Benchmark for monoclinic MoO2 (P21/c)

Density
- calculated, r²SCANh: 6.47 g/cm³
- calculated, GGA-PBEsol: 6.53 g/cm³
- calculated, r²SCAN: 6.47 g/cm³
- calculated, r²SCAN+rVV10: 6.51 g/cm³
- calculated, r²SCAN0: 6.49 g/cm³
- experiment: 6470 kg/m³, or 6.47 g/cm³ (298 K)

Cohesive energy
- calculated, RPA, on the r²SCAN+U structure: 5.56 eV/atom
- calculated, r²SCAN: 5.88 eV/atom
- calculated, r²SCAN+rVV10: 6.06 eV/atom
- experiment: 6.03 eV per atom (atomization enthalpy at 298 K, from measured heats, thermochemical cycle)

Resistivity at 300 K
- calculated, r²SCAN: 37 μΩ cm
- experiment: 200 μΩ cm (300 K)

Formation energy
- calculated, r²SCAN+D4: -2.153 eV/atom
- calculated, revPBE: -1.754 eV/atom
- calculated, r²SCAN+rVV10: -2.156 eV/atom
- calculated, PBE0: -1.917 eV/atom
- calculated, optB88-vdW: -2.197 eV/atom
- calculated, DFT-LDA: -2.321 eV/atom
- calculated, RPBE: -1.739 eV/atom
- calculated, LAK: -2.169 eV/atom
- calculated, HSE: -1.905 eV/atom
- calculated, GGA-PBEsol: -2.024 eV/atom
- calculated, vdW-DF3-opt2: -2.138 eV/atom
- calculated, r²SCAN: -2.11 eV/atom
- calculated, r²SCAN+D3: -2.116 eV/atom
- calculated, GGA-PBE: -1.927 eV/atom
- experiment: -587.3 kJ/mol, or -2.029 eV/atom (formation enthalpy, monoclinic, 298 K)
- experiment: -588.9 kJ/mol, or -2.035 eV/atom (formation enthalpy, 298 K)

Volume
- calculated, rev-vdW-DF2: 11.04 Å³/atom
- calculated, r²SCAN: 10.95 Å³/atom
- calculated, DFT-LDA: 10.62 Å³/atom
- calculated, GGA-PBE: 11.16 Å³/atom
- calculated, B3LYP: 11.22 Å³/atom
- calculated, vdW-DF2: 11.77 Å³/atom
- calculated, GGA-PBEsol: 10.84 Å³/atom
- calculated, vdW-DF3-opt2: 11.01 Å³/atom
- calculated, HSE: 10.91 Å³/atom
- calculated, SCAN: 10.93 Å³/atom
- calculated, BLYP: 11.51 Å³/atom
- calculated, PBE0: 10.92 Å³/atom
- calculated, LAK: 11.36 Å³/atom
- calculated, revPBE: 11.31 Å³/atom
- experiment: 10.96 Å³/atom (diffraction)
- experiment: 10.83 Å³/atom (diffraction)